Calculated properties

* Al5As2Sb3 (space group I-4m2), (100) surface, 8.5 Å film: LAK computed E_g (direct) 1.528 eV
* In2Ga2As2SbP (space group Pm): GGA-PBEsol bulk modulus B 59 GPa
* orthorhombic GeSi₂N₄ (space group Imma, no. 74), neutral Nᵢ defect, 28-atom cell: GGA-PBE (remark: doubtful) net spin magnetic moment per cell 0.492 Bohr magnetons, maximum local spin moment 0.198 Bohr magnetons
* rhombohedral TiW₄ (space group R-3m, no. 166), (0001) surface, 9.2 Å film: revPBE workfunction 3.51 eV
* monoclinic VMo₃Te₈ (space group Pm, no. 6): rVV10 atomic volume 26.1 Å^3/atom
* orthorhombic Pt₃CoSi₄ (space group Cmc2₁, no. 36): GGA-PBE atomic volume 14.6 Å^3/atom
* alpha-Sr2CrO4 (space group I4/mmm): GGA-PBE density of states N(E) averaged over approximately E_F ± 0.2 eV 0.399 states/eV per atom, spin polarization near the Fermi level 98.42 %, maximum local spin moment 1.852 Bohr magnetons
* monoclinic RbKCu₆S₄ (space group Cm, no. 8): GGA-PBEsol density ρ 4.983 g/cm^3, mean NN distance 2.414 Å, lattice constant a 14.40 Å, length of lattice vector b 3.836 Å, lattice parameter c 8.277 Å, angle β between the conventional lattice vectors a and c 112.4 degrees
* orthorhombic Ag₂CuSn (space group Pmn2₁, no. 31), (100) surface, 4.7 Å film: GGA-PBEsol density of states N(E) averaged over approximately E_F ± 0.2 eV 0.540 states/eV per atom
* orthorhombic Ta₃MoCo₂ (space group Fmm2, no. 42), (110) surface, 4.3 Å film: GGA-PBE workfunction 4.13 eV
* CdHgS2 (space group Pca21), (100) surface, 7.2 Å film: HSE06@PBE computed E_g (direct) 2.159 eV
* cubic RuTe₂: PET-OMat-S (machine-learned potential) formation energy per atom -0.32 eV per atom; vs measured: formation enthalpy -179 kJ/mol (pyrite type, 298 K)
* WSeTe (space group P63mc), neutral Se vacancy, 24-atom cell: rVV10 average displacement of first-nearest-neighbor atoms away from the defect site -0.128 Å, greatest distance moved by any host atom 0.157 Å
* rock salt ZnO: GGA-PBEsol static relative permittivity 25.4; vs measured: ZnO (wurtzite, P63mc): static permittivity 8.2 (clamped (constant strain), infrared reflectivity)
* monoclinic NiWO₄ (space group P2/c, no. 13): HSE computed band-gap energy 2.95 eV; vs measured: optical gap 3.0 eV (from a Tauc plot that assumes an indirect gap, at room temperature, by optical absorption, on a platelet of compacted powder)
* MoIr (space group P-6m2), (11-20) surface, 5.5 Å film: PW91 workfunction 4.25 eV
* MoCo₂B₄, film, in (001) orientation,, about 12 Å thick: GGA-PBEsol density of states N(E) averaged over approximately E_F ± 0.2 eV 0.405 states/eV per atom
* hexagonal BaCl₂, (10-10) surface, 13.9 Å film: GGA-PBEsol computed band-gap energy 4.62 eV
* α-MoTe₂, two-dimensional (2D) nanosheet, 3 layers: HSE06@PBE computed band-gap energy 1.26 eV; vs measured: MoTe2 (2H, P63/mmc): optical gap 0.96 eV (few layers, film, 3 layers, 8 K, FTIR transmittance)
* WAl5 (space group P6322), (10-10) surface, 12.8 Å film: revPBE (remark: doubtful: it includes the strain energy of another functional's geometry) specific surface energy 2.02 J m⁻²
* In4AlP2As3 (space group Cm): DFT-LDA (remark: doubtful: it includes the strain energy of another functional's geometry) formation energy per atom -0.26 eV per atom
* orthorhombic CoPt₂Cu (space group Pmmm, no. 47), (110) surface, 6.5 Å film: revPBE (remark: doubtful: it includes the strain energy of another functional's geometry) specific surface energy 1.63 J m⁻²
* orthorhombic In₃NPAs (space group Imm2, no. 44), (100) surface, 4.0 Å film: revTPSS conduction band minimum below the vacuum level 4.23 eV
* δ′-NbN (space group P6₃/mmc, no. 194), O_N defect, 1 in 18: MACE-MPA-0 (machine-learned potential) substitution energy -0.43 eV